DFT results

- ZnHgSTe (P3m1): HSE06 computed widest gap near the Fermi level 0.677 eV, computed gap between filled and empty levels 0.677 eV
- beta-CsCl, neutral cesium vacancy, 32-site supercell: RPBE (remark: doubtful: the moment doesn't fit the electron count, so bands are partly filled on this k-mesh) computed widest gap near the Fermi level 5.254 eV, computed gap between filled and empty levels 0.000 eV [observed: undoped CsCl (Pm-3m): band gap = 8.3 eV]
- InGaS3 (R32), sulfur-site selenium (site 1 of 2), substitution level 1/18: HSE06@PBE (remark: doubtful) computed widest gap near the Fermi level 1.308 eV, computed gap between filled and empty levels 1.308 eV [observed: undoped InGaS3 (P61): band gap = 2.73 eV (imaging spectroscopic ellipsometry)]
- CuP2 (P2_1/c), neutral copper vacancy, 24-site supercell: PBEsol computed widest gap near the Fermi level 0.668 eV, computed gap between filled and empty levels 0.000 eV [observed: undoped CuP2 (P21/c): band gap = 1.51 eV (optical absorption edge at room temperature)]
- MgV2O6 (Amm2), N substituting for O (1-fold site), 1 in 24: r²SCAN computed widest gap near the Fermi level 0.840 eV, computed gap between filled and empty levels 0.840 eV
- GeSi2N4 (I-42d): HSE06@PBE computed widest gap near the Fermi level 4.606 eV, computed gap between filled and empty levels 4.606 eV
- CrO3 (Ama2), chromium-site molybdenum, substitution level 1/8: r²SCAN computed widest gap near the Fermi level 2.048 eV, computed gap between filled and empty levels 2.048 eV [observed: undoped CrO3 (Ama2): optical gap = 2.0 eV (crystalline)]
- half-Heusler YNiBi (F-43m): WC computed widest gap near the Fermi level 0.205 eV, computed gap between filled and empty levels 0.205 eV
- ilmenite-type MnNiO3, neutral nickel vacancy, 40-site supercell: r2SCAN+rVV10 computed widest gap near the Fermi level 1.258 eV, computed gap between filled and empty levels 0.000 eV [observed: MnNiO3 (rhombohedral, R-3): band gap = 2.2 eV (nanostructure, UV-visible absorption)]
- Li3BN2 (P4_2/mnm), boron-site germanium, substitution level 1/4: PBEsol computed widest gap near the Fermi level 0.747 eV, computed gap between filled and empty levels 0.000 eV
- cubic Hf3N4, neutral native nitrogen interstitial, 28-site supercell: HSE03 computed widest gap near the Fermi level 1.361 eV, computed gap between filled and empty levels 0.000 eV, net spin moment of the cell 0.999 μB, largest spin moment on one atom 0.269 μB [observed: undoped Hf3N4 (I-43d): band gap = 1.8 eV (at an unstated temperature, by x-ray absorption and emission)]
- HfZrO4 (P2_1/m), neutral oxygen vacancy (site 3 of 4), 24-site supercell: PBEsol computed widest gap near the Fermi level 2.795 eV, computed gap between filled and empty levels 1.046 eV
- NaH (I4/mmm), sodium-site cadmium, doped at 1 in 16, biaxially strained by +1% in the (001) plane: PBEsol computed widest gap near the Fermi level 1.966 eV, computed gap between filled and empty levels 0.000 eV
- CoNiTi2O6 (R3), cobalt-site aluminum, substitution level 1/4: r²SCAN (remark: doubtful) computed widest gap near the Fermi level 1.073 eV
- CsRbPdCl6 (F-43m): B3LYP computed widest gap near the Fermi level 2.814 eV, computed gap between filled and empty levels 2.814 eV
- GeO2 (Cmmm), B substituting for Ge (site 2 of 2), under +0.75% of biaxial strain in the (110) plane, 12.5% B: PBE0 (remark: doubtful: the moment doesn't fit the electron count, so bands are partly filled on this k-mesh) computed widest gap near the Fermi level 2.181 eV, computed gap between filled and empty levels 0.000 eV, net spin moment of the cell 0.750 μB, largest spin moment on one atom 0.265 μB [observed: undoped GeO2 (amorphous): optical gap = 5.6 eV (absorption edge, fused glass)]